Calculated properties

K2NiF4-type Ca2SiO4 / LDA / shear modulus (Hill average): 119.8 GPa / Young's modulus (Hill average): 295.2 GPa / elastic constant C11: 316.8 GPa / elastic constant C12: 101.3 GPa / elastic constant C13: 117.2 GPa [experimental value: Ca2SiO4 (phase not stated): Young's modulus 140 GPa]
Zn2Cd2S3Se (Pmm2) / MACE-MPA-0 (machine-learned potential) / lowest optical phonon at the zone centre (negative if imaginary): 50.44 cm⁻¹
MnAu (P4/mmm), in the unit cell of MnPd / LDA / net moment: 0.00 μB per atom
Y3ScO6 (R3), uniaxially strained by -1.6% along [0001] / HSE / mean electron mass: 0.62 electron masses
Ir3Au (R-3m) / PET-OMat-S (machine-learned potential) / shear modulus (Hill average): 97.82 GPa / Young's modulus (Hill average): 260.4 GPa / energy relative to the I4/mmm structure: -151.8 meV/atom / Poisson's ratio (Hill average): 0.331 / longitudinal speed of sound in a polycrystal: 4.299 km/s / transverse speed of sound in a polycrystal: 2.160 km/s
CsKUBr6 (F-43m), biaxial ε∥ = +1%, (111) plane / HSE03 (remark: doubtful: the cells may be in different spin or electronic states, so their differences needn't come from the stated change) / largest spin moment on one atom: 2.043 μB
Hg4SSe2Te (Pmm2) / GGA-PBEsol / volume: 29.4 Å³ per atom
ScInPbCl6 (P312) / HSE / calculated band gap: 4.33 eV
C14H14N4O4 (P-1), +1.5% biaxial strain in the (100) plane / rVV10 / volume: 9.3 Å³ per atom [experimental value: unstrained C14H14N4O4 (P-1): volume 9.93 Å³/atom (298 K, diffraction)]
Cd2Sn3O8 (C2/m) / HSE / calculated band gap: 2.87 eV
Ag2BiSbO4 (C2) / MACE-MPA-0+D3(BJ) (machine-learned potential) (remark: doubtful: it relaxed to a cell whose proportions differ from the given one's by over 8%) / energy of formation: -0.95 eV per atom
Ir4As4TeS3 (R3) / MACE-MPA-0+D3(BJ) (machine-learned potential) / shear modulus (Hill average): 97.27 GPa / Young's modulus (Hill average): 248.0 GPa / elastic constant C11: 317.5 GPa / elastic constant C12: 125.6 GPa / elastic constant C13: 122.4 GPa / elastic constant C33: 281.4 GPa
La4Cu4As3P (Imm2) / mTASK / density of states within about 0.4 eV of the Fermi level: 0.512 states/eV per atom
TiCo3Ni5 (Imm2) / PBEsol+DMFT / largest lasting moment of a d shell in the paramagnet: 0.854 μB / largest instantaneous moment of a d shell: 1.611 μB / mass enhancement of the quasiparticles: 2.202
NiAl (R-3m) / optB88-vdW / volume: 12.6 Å³ per atom [experimental value: NiAl (Pm-3m): volume 11.96 Å³/atom (diffraction)]
Ba2MnMoO6 (Fm-3m), 10 GPa / GGA-PBEsol (remark: doubtful) / volume: 11.6 Å³ per atom [experimental value: Ba2MnMoO6 (Fm-3m) at ambient pressure: volume 13.69 Å³/atom (diffraction)]
epsilon-Bi2O3, uniaxially strained by -1% along [100] / SevenNet-0+D3(BJ) (machine-learned potential) / volume: 17.1 Å³ per atom [experimental value: unstrained Bi2O3 (Pccn): volume 17.62 Å³/atom (293 K, diffraction)]
CoI3 (C2/m), uniaxially strained by -0.8% along [010] / rev-vdW-DF2 (remark: doubtful) / mean electron mass: 1.11 electron masses
LaGa2 (P6/mmm), uniaxially strained by +2% along [1-100] / HISS / volume: 24.1 Å³ per atom [experimental value: unstrained LaGa2 (P6/mmm): volume 23.72 Å³/atom (293 K, diffraction)]
FePtCu (Imm2), ferromagnetic alignment / GGA-PBEsol / net moment: 1.07 μB per atom
AuAlS2 (P42/m) / WC (remark: doubtful: it relaxed to a cell whose proportions differ from the given one's by over 8%) / elastic constant C13: 11.02 GPa / elastic constant C33: 80.63 GPa / elastic constant C44: 6.76 GPa / Poisson's ratio (Hill average): 0.301 / longitudinal speed of sound in a polycrystal: 2.677 km/s / transverse speed of sound in a polycrystal: 1.428 km/s
KLaBr4 (P4/mmm) / HSE06+BSE (remark: doubtful) / binding energy of the lowest direct exciton: 0.939 eV / refractive index at 589 nm with excitons: 2.052
Nb5Pt2 (I4/mmm) / GGA-PBEsol / elastic constant C33: 311.9 GPa / elastic constant C44: 47.40 GPa / Poisson's ratio (Hill average): 0.379 / longitudinal speed of sound in a polycrystal: 4.855 km/s / transverse speed of sound in a polycrystal: 2.143 km/s / elastic Debye temperature: 280.4 K
MnPd (P4/mmm), biaxial ε∥ = +1%, (001) plane / LDA (remark: not the ground state) / density of states within about 0.2 eV of the Fermi level: 0.686 states/eV per atom / mean Fermi velocity: 4.484 10⁵ m/s / spin polarisation near the Fermi level: -53.70 % / largest spin moment on one atom: 3.643 μB / energy relative to the unstrained cell: 1.089 meV/atom / mean in-plane stress, positive in tension: 1.163 GPa [experimental value: unstrained MnPd (CuAuI type, P4/mmm): ordered moment 4.4 μB (for Mn, 298 K, neutron diffraction)]